Calculated properties

Within DFT-PBEsol, Heusler DyAg2In is found to have a lattice constant a of 6.902 Å. Measurements on DyAg2In (Fm-3m) find a = 6.87 Å (diffraction). Within DFT-HSE06, the (11-20) face of ScAu2Zn2Ga (P-3m1) (6.7 Å thin film) is found to have a density of states within about 0.2 eV of the Fermi level of 0.319 states/eV per atom. The (110) face of PtZnIn (F-43m) (6.5 Å thin film) was studied in r2SCAN+SOC (remark: doubtful: it includes the strain energy of another functional's geometry), where its surface energy equals 1.03 J/m2. A Sc dopant on a Ti site (Sc_Ti) in Ti3Sn (Pm-3m) (dopant: Sc, 16.7%) was studied in r2SCAN+D3(BJ)-ATM, where its density of states within about 0.4 eV of the Fermi level equals 1.326 states/eV per atom. Y4As2PSb (Cmmm) was studied in DFT-HSE06, where its calculated band gap equals 0.00 eV. Within DFT-r2SCAN, HfZr5B3N2 (Cm) is found to have a density of 7.135 g/cm³, a mean distance to the nearest neighbour of 2.315 Å, a lattice constant a of 5.870 Å, a lattice constant b of 10.09 Å, a lattice constant c of 5.806 Å and a β of the conventional cell of 109.8 °. Within DFT-PBEsol, a neutral Al-on-Cu antisite (site 1 of 5) in Ca2Cu7Al3 (P2/m) (24-atom cell) is found to have a density of states within about 0.4 eV of the Fermi level of 0.431 states/eV per atom. A sheet of CoI3 (R-3) (3 layers) was studied in DFT-HSE06, where its calculated smallest direct gap equals 1.738 eV. Ti2Ir2Co2GaAl (P-4m2) was studied in PBEsol+DMFT, where its largest lasting moment of a d shell in the paramagnet equals 0.725 μB and its largest instantaneous moment of a d shell equals 1.544 μB. Within DFT (LDA), a Bi dopant on a Ge site (Bi_Ge) (site 1 of 2) in germanium disulfide (GeS2) (Fdd2) (substituted fraction x = 1/12) is found to have a net spin moment of the cell of 1 μB and a largest spin moment on one atom of 0.308 μB. A neutral vacancy on the Hg sublattice (V_Hg) in ZrHgS2 (R-3m) (28-atom supercell, referenced to the pure elements) was studied in DFT-PBEsol, where its formation energy equals 0.00 eV. Ti4Ru3Ag (Fmmm) was studied in PET-OMat-S (machine-learned potential), where its elastic Debye temperature equals 390.1 K.